{"formula": "Pb2Cd2S3Te", "sg": "Amm2, orthorhombic", "xc": "HSE06 hybrid DFT", "cell volume per atom [A^3/atom]": 31}
{"formula": "C4H7BrINTe2", "sg": "Cc, monoclinic", "xc": "r2SCAN meta-GGA", "cell volume per atom [A^3/atom]": 17}
{"formula": "Mn3Ni", "sg": "I4/mmm, tetragonal", "xc": "PET-OMat-S (machine-learned potential)", "cell volume per atom [A^3/atom]": 11}
{"formula": "AlSb", "sg": "Cm, monoclinic", "xc": "PET-OMAD-S (machine-learned potential)", "cell volume per atom [A^3/atom]": 24, "observed": "AlSb (F-43m): volume 28.86 Å³/atom (diffraction)"}
{"formula": "Sr2CaPBi", "sg": "P4/mmm", "xc": "SOGGA", "cell volume per atom [A^3/atom]": 35}
{"formula": "MgCu2TiTe4", "sg": "I-4", "xc": "GGA-PBEsol", "cell volume per atom [A^3/atom]": 28}
{"formula": "UV2O6", "sg": "C2/m, monoclinic", "xc": "r2SCAN meta-GGA", "cell volume per atom [A^3/atom]": 12}
{"formula": "MnCo2Pt5Ni2", "sg": "P2/m, monoclinic", "xc": "SevenNet-0 (machine-learned potential)", "cell volume per atom [A^3/atom]": 14}
{"formula": "Zr2V2S7Se", "sg": "Cm, monoclinic", "xc": "MACE-MPA-0 (machine-learned potential)", "cell volume per atom [A^3/atom]": 21}
{"formula": "NiPt6In", "sg": "P4/mmm", "xc": "PET-OMat-S (machine-learned potential)", "cell volume per atom [A^3/atom]": 16}
{"formula": "BeCu4S5", "sg": "R3m, rhombohedral", "case": "+0.5% (11-20) biaxial strain", "xc": "GGA-PBEsol", "cell volume per atom [A^3/atom]": 16}
{"formula": "Ti8Fe6IrPt", "sg": "I4/mmm, tetragonal", "case": "-2% (110) biaxial strain", "xc": "PET-MAD-S 1.6 (machine-learned potential)", "remark": "doubtful: the cell isn't fully relaxed", "cell volume per atom [A^3/atom]": 13}
{"formula": "RuNb3C2N2", "sg": "P3m1, trigonal", "xc": "HSE06 hybrid DFT", "cell volume per atom [A^3/atom]": 11}
{"formula": "Mn2Fe3GaS8", "sg": "R-3m", "xc": "HSE06 hybrid DFT", "remark": "doubtful", "cell volume per atom [A^3/atom]": 18}
{"formula": "Ir3AgCu4", "sg": "Cm, monoclinic", "xc": "GGA-PBEsol", "cell volume per atom [A^3/atom]": 13}
{"formula": "Co4ZnGaN2", "sg": "P-6m2, hexagonal", "xc": "HSE06 hybrid DFT", "cell volume per atom [A^3/atom]": 10}
{"formula": "TiCo2Zn3", "sg": "Cmmm", "xc": "GGA-PBEsol", "cell volume per atom [A^3/atom]": 13}
{"formula": "GaB4P5", "sg": "R3m", "case": "-1% biaxial strain in the (0001) plane", "xc": "PET-OMat-S (machine-learned potential)", "cell volume per atom [A^3/atom]": 13}
{"formula": "CaLa2CoO6", "sg": "R-3, rhombohedral", "xc": "GGA-PBEsol", "cell volume per atom [A^3/atom]": 12}
{"formula": "VW3S4Se4", "sg": "Imm2, orthorhombic", "xc": "HSE06+D3(BJ)", "cell volume per atom [A^3/atom]": 18}
{"formula": "C14H6Mn2O6", "sg": "P-1, triclinic", "case": "pressurized to 1.5 GPa", "xc": "rVV10", "cell volume per atom [A^3/atom]": 11, "observed": "C14H6Mn2O6 (P-1) at ambient pressure: volume 12.14 Å³/atom (150 K, diffraction)"}
{"formula": "Sc2S3", "sg": "Fddd", "case": "+1.6% uniaxial strain along [001]", "xc": "HSE06 hybrid DFT", "cell volume per atom [A^3/atom]": 22}
{"formula": "LiYRhSb", "sg": "F-43m, cubic", "xc": "r2SCAN meta-GGA", "cell volume per atom [A^3/atom]": 18}
{"formula": "Li2CdSiS2Se2", "sg": "Pc, monoclinic", "xc": "GGA-PBEsol", "cell volume per atom [A^3/atom]": 22}